Calculated properties

Cs2CaH4 (I4/mmm) by hybrid DFT (HSE06) => calculated smallest direct gap 4.112 eV
cadmium oxide (R3m), ε_[0001] = -2%, uniaxial by DFT (r2SCAN) (remark: doubtful: the gap is so narrow that the bands may be crossed or inverted) => calculated smallest direct gap 0.136 eV [experiment: CdO (Fm-3m): smallest direct gap = 2.29 eV (polycrystal, optical, degenerate n-type, annealed at 1000 C, Burstein shifted, photocurrent spectroscopy)]
Sn6SSeTe4 (P3m1) by hybrid DFT (HSE06) => calculated smallest direct gap 0.396 eV
Al3PSb2 (Imm2), (001) in-plane biaxial strain of +4.5%, no out-of-plane cell relaxation by hybrid DFT (HSE06) => calculated smallest direct gap 1.457 eV
NaBiSeTe (R3m) by hybrid DFT (HSE06) => calculated smallest direct gap 2.022 eV
KAg2SbSe4 (I-42m), biaxially strained by -1% in the (100) plane by hybrid DFT (HSE06) => calculated smallest direct gap 1.797 eV, energy relative to the unstrained cell 0.431 meV/atom, mean in-plane stress, positive in tension -0.208 GPa
zinc molybdate (C2/c) by HISS => calculated smallest direct gap 5.293 eV, hole mass (harmonic mean over directions) 1.863 m_e [experiment: ZnMoO4 (wolframite, P2/c): band gap = 3.22 eV]
calcium magnesium hydride (CaMg2H6) (P4/mmm) by AM05+SOC => calculated smallest direct gap 2.244 eV
calcium magnesium phosphide (CaMg5P4) (P-3m1) by hybrid DFT (HSE06) => calculated smallest direct gap 2.800 eV, hole mass (harmonic mean over directions) 0.332 m_e
Pb3HgSeTe3 (Amm2) by HISS => calculated smallest direct gap 1.144 eV, hole mass (harmonic mean over directions) 0.174 m_e, shear modulus (Hill average) 15.69 GPa, Young's modulus (Hill average) 39.83 GPa, Poisson's ratio (Hill average) 0.270, longitudinal speed of sound in a polycrystal 2.498 km/s
Li2TlI3 (P-4m2), at 2 GPa by hybrid DFT (HSE06) => calculated smallest direct gap 4.073 eV
calcium silver selenide (CaAg2Se2) (P-3m1) by N12-SX => calculated smallest direct gap 1.476 eV
ordered Cs0.5Li0.5I (P4/nmm), ε_[001] = -3%, uniaxial by DFT (r2SCAN) => calculated smallest direct gap 4.626 eV
ordered AlP0.5As0.5 (P-4m2), at p = 2 GPa by PBE0-1/3 => calculated smallest direct gap 3.279 eV
LaSc2F3At6 (Cm), on the lattice of LaY2F3At6 by DD-RSH-CAM => calculated smallest direct gap 3.191 eV
HfZrS3Se (Pm) by GLLB-SC => calculated smallest direct gap 1.862 eV
BaPdSe2O6 (C2/c) by SCAN0 => calculated smallest direct gap 4.780 eV
fluorite calcium fluoride, ε_[110] = +0.75%, uniaxial by hybrid DFT (HSE06) => calculated smallest direct gap 9.683 eV [experiment: unstrained CaF2 (Fm-3m): smallest direct gap = 12.1 eV (far-UV reflectance)]
strontium vanadium oxide (Sr3VO4) (P2/c) by hybrid DFT (HSE06) => calculated smallest direct gap 3.037 eV, largest spin moment on one atom 2.476 μB
WMo3Se4Te4 (P3m1), [1-100]–[11-20] shear strain: +3.38% by revPBE0+SOC => calculated smallest direct gap 1.133 eV
LiGaSeS (I212121) by GLLB-SC => calculated smallest direct gap 4.345 eV
Sr3In2As4 (C2/m) by r2SCAN0 => calculated smallest direct gap 1.860 eV
Cd2Pb2SSe3 (P3m1) by hybrid DFT (HSE06) => calculated smallest direct gap 2.106 eV
HfSn3O8 (P-4m2), -0.5% uniaxial strain along [001] by DD-r2SCANH => calculated smallest direct gap 5.514 eV